Calculated properties

- AlCo₂Ta in Fm3̄m, point defect Cu_Al, 1 out of 8: r2SCAN+rVV10 N(E) within ~0.4 eV of EF 0.309 states/eV per atom, spin polarisation near the Fermi level 75.39 %, net μ_spin per cell 14 μB, highest spin magnetic moment among all atomic sites 1.093 μB
- D019 SnFe₃: r2SCAN+rVV10 N(E) within ~0.4 eV of EF 0.537 states/eV per atom, spin polarisation near the Fermi level -30.08 %, highest spin magnetic moment among all atomic sites 2.768 μB [measured: ordered moment 2.27 μB (single crystal, for Fe, 2 K, SQUID saturation magnetisation per Fe)]
- Au₁₃Pd₃ in Amm2: HISS N(E) within ~0.4 eV of EF 0.205 states/eV per atom
- Hf3Ti3Ni4Zn2 in I4/mmm: DFT (PBEsol) N(E) within ~0.4 eV of EF 1.135 states/eV per atom
- HfFe6Ga6 in Immm: DFT (PBEsol) N(E) within ~0.4 eV of EF 0.593 states/eV per atom, spin polarisation near the Fermi level -29.26 %, highest spin magnetic moment among all atomic sites 1.822 μB
- Hf₅Si₄ in P6₃/mcm, point defect As_Si (8-fold site), dopant: As, 4.17%: DFT (r2SCAN) N(E) within ~0.4 eV of EF 0.399 states/eV per atom
- AgRuY₂C in P4/mmm, point defect Ta_Y, 1 out of 12: r2SCAN+SOC N(E) within ~0.4 eV of EF 0.413 states/eV per atom
- Ir₅Mg₂B₂Ge in P4/mbm: DFT (PBEsol) N(E) within ~0.4 eV of EF 0.165 states/eV per atom
- IrWNbO₉ in P3, point defect Cl_O (next to 1 Ir and 1 W), 1 out of 27: DFT (LDA) N(E) within ~0.4 eV of EF 0.334 states/eV per atom
- AlCu₅Ag₆ in Amm2: OFR2 N(E) within ~0.4 eV of EF 0.318 states/eV per atom
- Ru₈Cr in I4/mmm: WC N(E) within ~0.4 eV of EF 1.151 states/eV per atom
- Zr3W3C5 in Cm, Hf substituting for Zr (site 1 of 2), 16.7% Hf: DFT (PBEsol) N(E) within ~0.4 eV of EF 0.363 states/eV per atom
- B2 RhAl in Pm-3m, Pb substituting for Rh, 1 in 16: v2-sregTM N(E) within ~0.4 eV of EF 0.405 states/eV per atom
- Ru₃VSi₂ in P4/mmm, neutral point defect Vac_Ru (14-fold site), 24-atom supercell: HSE12s N(E) within ~0.4 eV of EF 0.264 states/eV per atom, spin polarisation near the Fermi level 22.33 %, net μ_spin per cell 5.593 μB, highest spin magnetic moment among all atomic sites 1.537 μB
- Ni₂PdCa in R3̄m, neutral point defect V_Pd (6-fold site), 36-atom supercell: DFT (PBEsol) N(E) within ~0.4 eV of EF 0.994 states/eV per atom, spin polarisation near the Fermi level -26.96 %, net μ_spin per cell 6.397 μB, highest spin magnetic moment among all atomic sites 0.378 μB
- cubic rhenium(VI) oxide, point defect S_O, 1 out of 24: SOGGA N(E) within ~0.4 eV of EF 0.264 states/eV per atom
- Y8GeAs3Te3 in R-3m, neutral C interstitial, 30-atom cell: r2SCAN+SOC N(E) within ~0.4 eV of EF 0.311 states/eV per atom
- BiInZr₄ in Cmmm: vdW-DF3-opt1 N(E) within ~0.4 eV of EF 0.945 states/eV per atom
- Al₄NiCo₅Ta₂ in I4/mmm: N12 N(E) within ~0.4 eV of EF 0.621 states/eV per atom, E_mix (ref. TaCo₃Al₂ and TaNi₃Al₂, both P4/mmm) 2.741 meV per atom
- L12 FeNi₃, point defect Ta_Fe, 1 out of 8: mBEEF N(E) within ~0.4 eV of EF 0.572 states/eV per atom, spin polarisation near the Fermi level -52.13 %, net μ_spin per cell 37.85 μB, highest spin magnetic moment among all atomic sites 3.271 μB
- rock-salt titanium(III) nitride in Fm3̄m, point defect Pd_Ti, dopant: Pd, 12.5%: hybrid DFT (HSE06) N(E) within ~0.4 eV of EF 0.335 states/eV per atom
- A15 triniobium aluminide, point defect Rh_Nb, 1 out of 24: hybrid DFT (HSE06) N(E) within ~0.4 eV of EF 0.806 states/eV per atom
- TaPtSe2Te2 in P-3m1, neutral Se vacancy, 24-atom cell: optPBE-vdW N(E) within ~0.4 eV of EF 0.492 states/eV per atom
- In₂Ba₄O in I4₁/amd, point defect Bi_In, 1 out of 8: r2SCAN+SOC N(E) within ~0.4 eV of EF 0.366 states/eV per atom